Co1 Pd2 Pt1 [Cm], cell parameters taken from CoPd2Ni by PBE -> mean nearest-neighbour distance 2.593 Å, average distance from the Pt site to its 12 nearest neighbors 2.659 Å
aluminum tantalate [C2/m] by r²SCAN -> calculated electronic band gap 4.53 eV
Ni1 Pt1 Si2 [Pmn21], +3% [010] uniaxial strain by optB88-vdW -> electronic density of states near the Fermi level (within about 0.2 eV) 0.282 states/eV per atom
h-ScN [P63/mmc] by HSE06 -> calculated electronic band gap 1.45 eV [measured: ScN (Fm-3m): band gap = 0.9 eV]
tantalum nitride [P63mc], cell parameters taken from WN by HSE06 (remark: doubtful: the gap is so narrow that the bands may be crossed or inverted) -> calculated minimum direct energy gap 0.149 eV
alpha-lithium nitride, biaxially strained by +1% in the (0001) plane, cell otherwise fixed by PBEsol (remark: doubtful) -> static relative permittivity 11.3 [measured: unstrained Li3N (P6/mmm): static permittivity = 6 (along c, infrared reflectivity)]
gamma-germanium nitride by PBEsol (remark: without LO-TO splitting) -> highest optical phonon frequency at Γ 826 1/cm [measured: highest zone-centre phonon = 856 cm⁻¹ (powder, Raman spectroscopy)]
Y3ScCu4 [Im-3m], +1% biaxial strain in the (111) plane, other dimensions held by PBEsol -> electronic density of states near the Fermi level (within about 0.2 eV) 0.646 states/eV per atom, total energy per atom referenced to zero strain 2.085 meV/atom, average in-plane normal stress (+ tensile, − compressive) 1.822 GPa
WC2 [P6222] by r²SCAN -> enthalpy of formation 1.29 eV atom⁻¹
Co2 Cu3 Li8 O10 [Cm] by PBE+U -> calculated band gap on the k-point mesh, which may exceed the true gap (0 if below 0.1 eV) 0.61 eV
Cr1 N6 Ti3 W2 [P-6] by PBE (remark: doubtful: it includes the strain energy of another functional's geometry) -> enthalpy of formation -0.88 eV atom⁻¹
carbon dioxide [R32] by LDA -> calculated minimum direct energy gap 5.995 eV
Mo1 P3 Ta1 W1 [R3] by SevenNet-0 (machine-learned potential) -> compression modulus 216 GPa
Al1 As3 Ga2 [P63mc] by PBE+D3(BJ) -> V/N 23.0 Å³/atom
SnFeGe [Ima2], spins alternating (001) planes by LDA -> electronic density of states near the Fermi level (within about 0.4 eV) 0.413 states/eV per atom, largest local magnetic moment (spin contribution) 1.737 μB, energy relative to the ferromagnetically initialized state -46.09 meV per Fe atom
Mo1 N2 Nb1 [P-6m2] by PBE -> V/N 10.5 Å³/atom